hybrid DFT (HSE06) gives a (0 1 0) slab of Ti₂NbHfC₄ (Cm) (slab thickness = 6.3 Å) a work function of 3.28 eV. BEEF-vdW predicts that a (1 0 1) slab of ThCr2Si2-type Co₂NdP₂ (slab thickness = 7.1 Å) has a magnetic moment of 0.70 μB per atom. HSE12 predicts that a (112̄0) slab of La₂AsTe (R3̄m) (slab thickness = 11.0 Å) has a computed band gap of 0.00 eV. r²SCAN-L gives the (110) surface of IrRhIn2 (Fm-3m) (6.8 Å film) a work function of 4.65 eV. hybrid DFT (HSE06) predicts that a (1 0 0) slab of ZnCu₂Sr₂O₂S₂ (I4/mmm) (slab thickness = 4.0 Å) has a computed band gap of 1.10 eV. As measured, bulk ZnCu2Sr2O2S2 (I4/mmm) has a band gap of 2.7 eV. HSE06+D3 predicts that a two-dimensional crystal of GaBNP (C2/m) (1L) has an electron affinity of 3.63 eV. DFT (r2SCAN) gives neutral Au on the Pd site in AuPd₃P₈ (R3̄) (pure-element reservoirs, 24-atom supercell) a formation energy of 1.51 eV. hybrid DFT (HSE06) gives Au substituting for Bi (5-fold site) in BaAg2Bi2 (Cmme) (1 in 12) (remark: doubtful) a density of states within about 0.4 eV of the Fermi level of 0.201 states/eV per atom. DFT (r2SCAN) gives Cu₃Co₂Hf₃ (P6̄2m) a lattice constant a of 6.636 Å, a lattice constant c of 3.188 Å, a density of 11.53 g/cm³, a mean distance to the nearest neighbour of 2.561 Å and a mean distance from Cu to its 12 nearest neighbours of 2.837 Å. WC predicts that the (100) surface of InAlPAs (Pmn21) (8.2 Å film) has a computed band gap of 1.37 eV. DFT (r2SCAN) predicts that substitutional Zr on the Ca site in Ag₁₆Ca₆N (Im3̄m) (1 out of 12) has a density of states within about 0.4 eV of the Fermi level of 0.399 states/eV per atom. hybrid DFT (HSE06) predicts that Hf substituting for Sr (9-fold site) in Sr2Ir2InSi (P4mm) (1 in 8) has a density of states within about 0.4 eV of the Fermi level of 0.409 states/eV per atom. hybrid DFT (HSE06) gives the (100) surface of Zn3SSeTe (Imm2) (4.0 Å film) a computed smallest direct gap of 2.821 eV. DFT (PBEsol) gives substitutional Ir on the Ge site in scheelite-type HfGeO₄ (12.5% Ir-doped) a net spin moment of the cell of 1 μB and a largest spin moment on one atom of 0.479 μB. DFT (PBEsol) predicts that a (112̄0) slab of NiB₄ (R3̄m) (slab thickness = 7.2 Å) has a work function of 5.16 eV. PET-OMat-S (machine-learned potential) predicts that Sn4SbAs2 (I-42m) has a volume of 31.5 Å³ per atom. DFT (r2SCAN) predicts that substitutional Nb on the Hf site (site 4 of 4) in TiHf₇C₈ (C2/m) (1 out of 14) has a substitution energy of 0.55 eV. AM05 predicts that GaScO₃ (R3) has a computed widest gap near the Fermi level of 4.113 eV and a computed gap between filled and empty levels of 4.113 eV. vdW-DF2 predicts that a (0 0 1) slab of AlTa₂O₆ (P4₂/mnm) (slab thickness = 8.9 Å) has a computed band gap of 0.00 eV. N12 gives a (1 0 1) slab of scheelite-type VYO₄ (slab thickness = 13.7 Å) (remark: doubtful: it includes the strain energy of another functional's geometry) a surface energy of 0.88 J/m². DFT (r2SCAN) gives a (1 1 0) slab of SnSiGe₂ (Imm2) (H-terminated 11.8 Å slab) an ionization energy of 4.61 eV. optPBE-vdW predicts that Y4Co2Ni6SiGe7 (I-42m) (remark: doubtful: it includes the strain energy of another functional's geometry) has a formation energy of -0.66 eV per atom. hybrid DFT (HSE06) gives substitutional W on the Mo site in PdMoTi₂ (P4/mmm) (1 out of 8) a substitution energy of 0.37 eV. DFT (LDA) predicts that Ga₄SrO₇ (C2/c) has a computed widest gap near the Fermi level of 2.540 eV and a computed gap between filled and empty levels of 2.540 eV.